crystal & symmetry & case & theory & result & experiment \\
\hline
rhombohedral Ac₂MgGeO₆ & No. 155 & ruthenium in an interstitial position (Ruᵢ) & the study of a defect (r2SCAN, against HSE06's band edges) & ΔHf of the defect at EF = E_VBM + Eg/2 in its most favorable growth limit 5.72 eV; Ru_i formation energy (EF at midgap, elemental Ru reference) 5.72 eV & - \\
tetragonal NaZnSiO₂(BO₃) & No. 79 & - & r2SCAN & V/N 13.4 Å^3/atom & - \\
KInNb2B4O12 & Pc & - & derived from HSE06, and from the study of self-trapping (r2SCAN, with the carrier's self-interaction removed) & calculated Eg − STH level depth 1.29 eV & - \\
1T-NbTe2 & P-3m1 & - & optB86b-vdW & V/N 26.4 Å^3/atom & NbTe2 (C2/m): volume 26.20 Å³/atom (diffraction) \\
tetragonal Sr₆In₂NF & No. 139 & - & r2SCAN & maximum on-site magnetic moment 0.22 μB; magnetic polarization J 0.00 T; abs(P(EF)) 0.00 %; energetic preference for ferromagnetism over the lowest-lying alternative ordering -7 meV per magnetic atom & - \\
hexagonal PtTe & No. 194 & compare: structure & RPBE & GGA-RPBE atomic volume 22.76 Å^3/atom; RPBE enthalpy of formation ΔHf at 0 K -0.167 eV per atom & volume 19.93 Å³/atom (diffraction) \\
tetragonal ZnGa₁₄GeN₁₆ & No. 115 & - & r2SCANh & ΔHf -0.59 eV per atom & - \\
Heusler Ru₂NbAl & - & (210) face & r2SCAN & work function Φ 3.96 eV & - \\